{"formula": "hexagonal close-packed Ta", "xc": "mBEEF", "volume [Å³/atom]": 17.8, "experiment": "Ta (P-421m): volume 18.41 Å³/atom (diffraction)"}
{"formula": "SrN₆", "sg": "P2₁/m, No. 11", "xc": "PET-OMat-S (machine-learned potential)", "lowest optical phonon at the zone centre (negative if imaginary) [cm⁻¹]": 58.12}
{"formula": "BiIn₂LuTe₄", "sg": "P2/m, No. 10", "xc": "HSE", "remark": "doubtful: the gap is so narrow that the bands may be crossed or inverted", "computed smallest direct gap [eV]": 0.812}
{"formula": "CdCa₂SeO₆", "sg": "Fm-3m, No. 225", "xc": "BEEF-vdW", "computed band gap [eV]": 0.41}